Calculations on Hf2SnS3Te3 (P3m1) with rVV10 (remark: without LO-TO splitting) yield a top optical phonon of 285 cm-1. With GGA-PBEsol, we obtain for BaMg5P4 (P-3m1) (+1.5% uniaxial strain along [1-100]) (remark: without LO-TO splitting) a top optical phonon of 343 cm-1. Calculations on h-BN (+3% shear strain between [0001] and [1-100]) with r2SCAN+rVV10 (remark: doubtful: the differences between the cells may be largely numerical noise or rounding; without LO-TO splitting) yield a top optical phonon of 1371 cm-1. When unstrained BN (hexagonal, P63/mmc) is measured, the highest zone-centre phonon is 1370 cm⁻¹ (Lorentz oscillator parameters from literature infrared data). With r²SCAN, we obtain for SnHgSTe (C2/m, #12) (on the lattice of PbSnSTe) (remark: without LO-TO splitting) a top optical phonon of 179 cm-1. Calculations on AsSCl (P3m1, #156) (on the lattice of SbSCl) with PET-MAD-S 1.6+D3(BJ) (machine-learned potential) (remark: without LO-TO splitting) yield a top optical phonon of 275 cm-1. With GGA-PBEsol, we obtain for ordered In0.25Ga0.75P (Pm, #6) (at 3 GPa) (remark: without LO-TO splitting) a top optical phonon of 397 cm-1. Calculations on ZnCo2ZrHf (Imm2, #44) (+1.5% uniaxial strain along [010]) with r²SCAN (remark: without LO-TO splitting) yield a top optical phonon of 252 cm-1. With MACE-MPA-0 (machine-learned potential), we obtain for NbHfCo4Si4 (Cmmm, #65) (+1.6% uniaxial strain along [100]) (remark: without LO-TO splitting) a top optical phonon of 492 cm-1. With GGA-PBEsol, we obtain for SnMgO3 (Cmcm, #63) (remark: without LO-TO splitting) a top optical phonon of 660 cm-1. With HSE, we obtain for Cu2Hf (P6/mmm, #191) (remark: without LO-TO splitting) a top optical phonon of 225 cm-1. With r²SCAN, we obtain for Zn2Hg2CdSe5 (R3m, #160) (+2.4% biaxial strain in the (0001) plane) (remark: without LO-TO splitting) a top optical phonon of 220 cm-1. With N12, we obtain for CdAl2GeN4 (I-42m) (remark: without LO-TO splitting) a top optical phonon of 733 cm-1.